DFT results

kesterite-type Cu2ZnGeS4, +1% biaxial strain in the (100) plane by HSE06 hybrid DFT -> c-axis lattice parameter 10.67 Å, crystal density 4.277 g/cc, mean NN distance 2.280 Å, shortest S–neighbor distance in the first coordination shell 2.245 Å, longest S–X distance (X = first-shell neighbor) 2.350 Å, lattice strain Δd/d_0 of the (100) planes -1.167 %; vs observed: unstrained Cu2ZnGeS4 (I-4): a = 5.342, c = 10.51 Å (X-ray diffraction); unstrained Cu2ZnGeS4 (orthorhombic wurtz-stannite, Pmn21): density 4.35 g/cm³ (calculated from X-ray cell)
Au2AsPO8 (C2), +3.6% uniaxial strain along [010] by r2SCAN meta-GGA -> c-axis lattice parameter 7.748 Å, crystal density 5.822 g/cc
chalcopyrite MgGeP2, +1% biaxial strain in the (100) plane by HSE06 hybrid DFT -> c-axis lattice parameter 10.72 Å, crystal density 2.964 g/cc, mean NN distance 2.390 Å, shortest P–neighbor distance in the first coordination shell 2.336 Å, longest P–X distance (X = first-shell neighbor) 2.549 Å, lattice strain Δd/d_0 of the (100) planes -0.985 %; vs observed: unstrained MgGeP2 (sphalerite, F-43m): density 2.92 g/cm³ (298 K, X-ray)
ZnMoO4 (P21/c), -0.5% biaxial strain in the (001) plane by r2SCAN meta-GGA (remark: doubtful: the cell may not be fully relaxed) -> c-axis lattice parameter 11.87 Å, crystal density 2.391 g/cc, lattice strain Δd/d_0 of the (001) planes 0.818 %; vs observed: unstrained ZnMoO4 (P-1): density 4.34 g/cm³
rubidium chromium sulfide (RbCrS2) (R3m), +1% biaxial strain in the (10-10) plane by HSE06 hybrid DFT -> c-axis lattice parameter 22.54 Å, crystal density 3.815 g/cc, mean NN distance 2.655 Å, shortest S–neighbor distance in the first coordination shell 2.455 Å, longest S–X distance (X = first-shell neighbor) 2.472 Å, lattice strain Δd/d_0 of the (10-10) planes -0.544 %
tin germanide (Sn7Ge) (I-42m) by DFT (PBEsol) (remark: doubtful: the k-mesh, or the interpolation on it, may be too coarse) -> c-axis lattice parameter 6.305 Å
TaVMoRu intermetallic (P4mm), +0.5% biaxial strain in the (100) plane by r2SCAN meta-GGA -> c-axis lattice parameter 6.258 Å, crystal density 11.75 g/cc, mean NN distance 2.668 Å, shortest V–neighbor distance in the first coordination shell 2.630 Å, longest V–X distance (X = first-shell neighbor) 2.702 Å, lattice strain Δd/d_0 of the (100) planes -0.313 %
Rh3Sn (I4/mmm), -2% biaxial strain in the (100) plane by r2SCAN meta-GGA -> c-axis lattice parameter 7.441 Å, crystal density 11.96 g/cc, mean NN distance 2.695 Å, shortest Sn–neighbor distance in the first coordination shell 2.692 Å, longest Sn–X distance (X = first-shell neighbor) 2.825 Å, lattice strain Δd/d_0 of the (100) planes 2.276 %
Cs2PoBrCl5 (I4mm), +1% biaxial strain in the (100) plane by r2SCAN meta-GGA -> c-axis lattice parameter 10.80 Å, crystal density 3.856 g/cc, mean NN distance 2.893 Å, shortest Cl–neighbor distance in the first coordination shell 2.615 Å, longest Cl–X distance (X = first-shell neighbor) 2.619 Å, lattice strain Δd/d_0 of the (100) planes -0.601 %
Ba2Zn2AsSbF2 (P4mm), -1% uniaxial strain along [100] by r2SCAN meta-GGA -> c-axis lattice parameter 9.761 Å, crystal density 5.849 g/cc, mean NN distance 2.634 Å, shortest F–neighbor distance in the first coordination shell 2.628 Å, longest F–X distance (X = first-shell neighbor) 2.657 Å, mean lateral strain ε_lat 0.282 %
Fr2RbH3 (I4/mmm), -3% biaxial strain in the (100) plane by r2SCAN meta-GGA -> c-axis lattice parameter 18.43 Å, crystal density 4.809 g/cc, mean NN distance 2.995 Å, shortest Rb–neighbor distance in the first coordination shell 2.902 Å, longest Rb–X distance (X = first-shell neighbor) 3.166 Å, lattice strain Δd/d_0 of the (100) planes 1.844 %
FeO2 (P42nm), -0.8% uniaxial strain along [100] by DFT (PBEsol) -> c-axis lattice parameter 2.819 Å, crystal density 5.632 g/cc, mean NN distance 1.828 Å, shortest O–neighbor distance in the first coordination shell 1.828 Å, longest O–X distance (X = first-shell neighbor) 1.858 Å, mean lateral strain ε_lat 0.331 %
BaCdIn3 intermetallic (I-4m2), -1% uniaxial strain along [100] by r2SCAN meta-GGA -> c-axis lattice parameter 12.41 Å, crystal density 6.740 g/cc, mean NN distance 3.064 Å, shortest Ba–neighbor distance in the first coordination shell 3.719 Å, longest Ba–X distance (X = first-shell neighbor) 3.956 Å, mean lateral strain ε_lat 0.230 %
RbCl2F (P4/mmm), -0.5% uniaxial strain along [100] by HSE06 hybrid DFT -> c-axis lattice parameter 7.010 Å, crystal density 2.616 g/cc, mean NN distance 2.341 Å, shortest Cl–neighbor distance in the first coordination shell 2.028 Å, longest Cl–X distance (X = first-shell neighbor) 2.028 Å, mean lateral strain ε_lat 0.109 %
Cl (P2_1/c) by r2SCAN+D3(BJ) (remark: doubtful) -> c-axis lattice parameter 7.921 Å
Al7P3As4 (R3m) by r2SCAN meta-GGA (remark: doubtful: two programs disagree under PBEsol) -> c-axis lattice parameter 67.81 Å
Zr2TiCu (P4/mmm), +3% biaxial strain in the (100) plane by r2SCAN meta-GGA -> c-axis lattice parameter 8.039 Å, crystal density 6.292 g/cc, mean NN distance 2.925 Å, shortest Cu–neighbor distance in the first coordination shell 2.893 Å, longest Cu–X distance (X = first-shell neighbor) 3.191 Å, lattice strain Δd/d_0 of the (100) planes -2.400 %
scandium aluminum nitride (ScAlN2) (R3m), -2% biaxial strain in the (11-20) plane by r2SCAN meta-GGA -> c-axis lattice parameter 15.93 Å, crystal density 3.413 g/cc, mean NN distance 1.923 Å, shortest Sc–neighbor distance in the first coordination shell 2.020 Å, longest Sc–X distance (X = first-shell neighbor) 2.112 Å, lattice strain Δd/d_0 of the (11-20) planes 1.625 %
2H-SnS2, +0.8% biaxial strain in the (10-10) plane by HSE06+D3 -> c-axis lattice parameter 6.125 Å, crystal density 4.276 g/cc, mean NN distance 2.551 Å, shortest Sn–neighbor distance in the first coordination shell 2.551 Å, longest Sn–X distance (X = first-shell neighbor) 2.565 Å, lattice strain Δd/d_0 of the (10-10) planes -0.240 %; vs observed: unstrained SnS2 (berndtite, P-3m1): density 4.5 g/cm³ (synthetic); unstrained SnS2 (trigonal, P-3m1): a = 3.64, c = 5.87 Å
LiY2AuO2Te2 (P-4m2), +1.6% uniaxial strain along [100] by HSE06 hybrid DFT -> c-axis lattice parameter 9.655 Å, crystal density 7.001 g/cc, mean NN distance 2.527 Å, shortest Li–neighbor distance in the first coordination shell 2.800 Å, longest Li–X distance (X = first-shell neighbor) 2.867 Å, mean lateral strain ε_lat -0.444 %
Y2O2Te (I4/mmm), +0.8% uniaxial strain along [100] by HSE06 hybrid DFT -> c-axis lattice parameter 12.42 Å, crystal density 5.858 g/cc, mean NN distance 2.472 Å, shortest O–neighbor distance in the first coordination shell 2.229 Å, longest O–X distance (X = first-shell neighbor) 2.240 Å, mean lateral strain ε_lat -0.168 %
calcium copper silicide (CaCu2Si2) (Fmmm) by DFT (PBEsol) -> c-axis lattice parameter 9.799 Å, crystal density 4.695 g/cc, mean NN distance 2.509 Å, average distance d_avg from Ca to the 16 nearest atoms 3.121 Å
rhombohedral Al4C3, +0.75% biaxial strain in the (11-20) plane by r2SCAN meta-GGA -> c-axis lattice parameter 25.11 Å, crystal density 2.955 g/cc, mean NN distance 1.969 Å, shortest C–neighbor distance in the first coordination shell 1.925 Å, longest C–X distance (X = first-shell neighbor) 2.188 Å, lattice strain Δd/d_0 of the (11-20) planes -0.360 %; vs observed: unstrained Al4C3 (D7_1 type, R-3m): a = 3.33, c = 24.98 Å; unstrained Al4C3 (R-3m): density 2.99 g/cm³ (specific gravity)
InAl2P2As (P3m1), +1.5% biaxial strain in the (10-10) plane by r2SCAN meta-GGA -> c-axis lattice parameter 10.04 Å, crystal density 3.618 g/cc, mean NN distance 2.445 Å, shortest As–neighbor distance in the first coordination shell 2.462 Å, longest As–X distance (X = first-shell neighbor) 2.567 Å, lattice strain Δd/d_0 of the (10-10) planes -0.981 %
tetragonal perovskite PbTiO3, +3% biaxial strain in the (100) plane by r2SCAN meta-GGA (remark: doubtful: two programs disagree under PBEsol) -> c-axis lattice parameter 4.621 Å; vs observed: unstrained PbTiO3 (tetragonal perovskite, P4mm): a = 3.899, c = 4.153 Å (298 K)
Sc2CF2 (P-3m1) by r2SCAN meta-GGA (remark: doubtful) -> c-axis lattice parameter 6.695 Å
CuAl2-type Ta2Ni (I4/mcm), +1% biaxial strain in the (100) plane by r2SCAN meta-GGA -> c-axis lattice parameter 4.891 Å, crystal density 14.91 g/cc, mean NN distance 2.563 Å, shortest Ta–neighbor distance in the first coordination shell 2.622 Å, longest Ta–X distance (X = first-shell neighbor) 3.320 Å, lattice strain Δd/d_0 of the (100) planes -0.926 %; vs observed: unstrained Ta2Ni (I4/mcm): a = 6.197, c = 4.86 Å (diffraction)
Y3Au2In intermetallic (P4/mmm), +2% biaxial strain in the (100) plane by r2SCAN meta-GGA -> c-axis lattice parameter 11.38 Å, crystal density 8.686 g/cc, mean NN distance 3.137 Å, shortest Au–neighbor distance in the first coordination shell 3.092 Å, longest Au–X distance (X = first-shell neighbor) 3.154 Å, lattice strain Δd/d_0 of the (100) planes -2.170 %
Y3Au2Ga intermetallic (P4/mmm), +0.75% uniaxial strain along [100] by r2SCAN meta-GGA -> c-axis lattice parameter 10.77 Å, crystal density 8.777 g/cc, mean NN distance 3.093 Å, shortest Ga–neighbor distance in the first coordination shell 3.100 Å, longest Ga–X distance (X = first-shell neighbor) 3.100 Å, mean lateral strain ε_lat -0.253 %
Ga3NAs2 (P3m1), +2.4% biaxial strain in the (10-10) plane by r2SCAN meta-GGA -> c-axis lattice parameter 9.449 Å, crystal density 5.332 g/cc, mean NN distance 2.201 Å, shortest Ga–neighbor distance in the first coordination shell 1.959 Å, longest Ga–X distance (X = first-shell neighbor) 2.494 Å, lattice strain Δd/d_0 of the (10-10) planes -1.775 %
NiAs-type NbS, -1.5% biaxial strain in the (10-10) plane by r2SCAN meta-GGA -> c-axis lattice parameter 6.528 Å, crystal density 6.745 g/cc, mean NN distance 2.507 Å, shortest Nb–neighbor distance in the first coordination shell 2.507 Å, longest Nb–X distance (X = first-shell neighbor) 2.512 Å, lattice strain Δd/d_0 of the (10-10) planes 1.580 %; vs observed: unstrained NbS (NiAs type, P63/mmc): a = 3.32, c = 6.46 Å (298 K)
molybdenum oxide (MoO3) (P6_3), +2.4% biaxial strain in the (10-10) plane by r2SCAN meta-GGA -> c-axis lattice parameter 4.740 Å, crystal density 4.718 g/cc, mean NN distance 1.755 Å, shortest Mo–neighbor distance in the first coordination shell 1.752 Å, longest Mo–X distance (X = first-shell neighbor) 1.759 Å, lattice strain Δd/d_0 of the (10-10) planes -1.084 %; vs observed: unstrained MoO3 (molybdite, orthorhombic, Pnma): density 4.692 g/cm³ (294 K)